Calculated properties

Al3GaP4 (Cm), (010) surface, 3.9 Å film
functional: DFT-PBEsol
calculated minimum direct energy gap: 2.215 eV

indium(I) iodide(100) slab (Cmcm), d_slab = 7.1 Å
functional: DFT (LDA)
calculated minimum direct energy gap: 1.830 eV

InGaSTe(100) slab (Pmn2_1), d_slab = 8.2 Å
functional: DFT-PBEsol
calculated minimum direct energy gap: 0.733 eV

AgBiSCl2 (Cmcm)
functional: PBE0@PBE
calculated minimum direct energy gap: 2.904 eV

Pb4SnS2Te3 (R-3m)
functional: HSE03
calculated minimum direct energy gap: 0.622 eV

B2O3 (R-3c), sheet, 2 layers
functional: DFT (LDA)
calculated minimum direct energy gap: 5.287 eV

WMoO6 (Pmn21), sheet, 2 layers
functional: HSE06@PBE
calculated minimum direct energy gap: 3.937 eV

rhombohedral lithium niobate(11-20) slab (R3c), d_slab = 7.7 Å
functional: HSE06@PBE
calculated minimum direct energy gap: 4.587 eV
expt.: bulk LiNbO3 (R3c): smallest direct gap 3.9 eV (single crystal, 298 K, direct transition)

ordered CdSe0.4Te0.6(010) slab (Cm), d_slab = 6.9 Å
functional: DFT-PBE
calculated minimum direct energy gap: 1.421 eV

tungsten disulfide (P6_3/mmc)
functional: rev-vdW-DF2
calculated minimum direct energy gap: 1.829 eV
expt.: smallest direct gap 1.97 eV (spectroscopic ellipsometry)

alpha-quartz germanium dioxide(0001) slab, d_slab = 9.5 Å
functional: DFT-PBEsol
calculated minimum direct energy gap: 3.442 eV
expt.: bulk GeO2 (hexagonal, quartz type, P3121): band gap 6.6 eV

In3P2Sb(010) slab (Imm2), d_slab = 12.9 Å
functional: PBEsol+D3(BJ)
calculated minimum direct energy gap: 0.590 eV

Cd2SeTe (P3m1), (11-20) surface, 4.4 Å film
functional: DFT-PBE
calculated minimum direct energy gap: 2.393 eV

HgZn2Se3(100) slab (Imm2), d_slab = 4.1 Å
functional: HSE06@PBE
calculated minimum direct energy gap: 2.777 eV

Si3GeSn2(100) slab (Imm2), 8.2 Å film with H-terminated surfaces
functional: DFT-PBEsol
calculated minimum direct energy gap: 0.576 eV

GeSiO4 (I41md), (110) surface, 8.6 Å film
functional: DFT-PBE
calculated minimum direct energy gap: 3.084 eV

GaAlN2 (R-3m)
functional: DFT (LDA)
calculated minimum direct energy gap: 2.322 eV

CdMgSSe (R3m)
functional: HSE06@PBE
calculated minimum direct energy gap: 2.245 eV

Si3CGe2(100) slab (I-4m2), 7.3 Å film with H-terminated surfaces
functional: DFT-PBE
calculated minimum direct energy gap: 0.502 eV

ordered Sb2S1.5Se1.5 (P2/m), 2D form, 1-layer
functional: DFT (LDA)
calculated minimum direct energy gap: 0.827 eV
expt.: Sb2S1.5Se1.5 (alloy, Pnma): band gap 1.33 eV (nanostructure, optical absorption)

ordered In0.75Ga0.25P(010) slab (Cm), d_slab = 4.1 Å
functional: DFT-PBEsol
calculated minimum direct energy gap: 1.970 eV
expt.: In0.75Ga0.25P (P63mc): band gap 1.6 eV (nanostructure, 10 K, photoluminescence assigned to band-to-band emission)

CoIrCl6 (C2), 2D form, 2-layer-thick film
functional: hybrid DFT (HSE06)
calculated minimum direct energy gap: 2.439 eV

ordered Sc0.75Al0.25N (R-3m)
functional: DFT-PBEsol
calculated minimum direct energy gap: 1.422 eV

Pb3STe2 (I4/mmm), (100) surface, 11.1 Å film
functional: r2SCANh
remark: doubtful: the step to a band edge, which was taken from another method's bands, may not hold here
calculated minimum direct energy gap: 0.787 eV

SnZrF6 (P2/c)
functional: rev-vdW-DF2
calculated minimum direct energy gap: 4.102 eV

GeSiC2 (I-42d), (110) surface, 6.4 Å film, hydrogen-capped
functional: HSE06@PBE
calculated minimum direct energy gap: 3.510 eV

Ga2TeSe (Cm), sheet, 2 layers
functional: PBE+D3(BJ)
calculated minimum direct energy gap: 1.281 eV
expt.: GaTe0.5Se0.5 (alloy, monoclinic, C2/m): band gap 1.8 eV (nanostructure, photoluminescence)

CdHgS2 (Pca21), (100) surface, 3.6 Å film
functional: DFT (LDA)
calculated minimum direct energy gap: 1.442 eV

SnBeS2 (Cm)
functional: PBE+D3(BJ)
calculated minimum direct energy gap: 2.172 eV

SnPtSe4 (P2/m), sheet, 4 layers
functional: DFT (LDA)
calculated minimum direct energy gap: 0.659 eV

potassium hexafluorobromate(11-20) slab (R-3), d_slab = 11.3 Å
functional: HSE06@PBE
calculated minimum direct energy gap: 5.073 eV

niobium pentoxide (P2_1/m)
functional: HSE06@PBE
calculated minimum direct energy gap: 4.917 eV
expt.: Nb2O5 (orthorhombic, Pbam): band gap 3.5 eV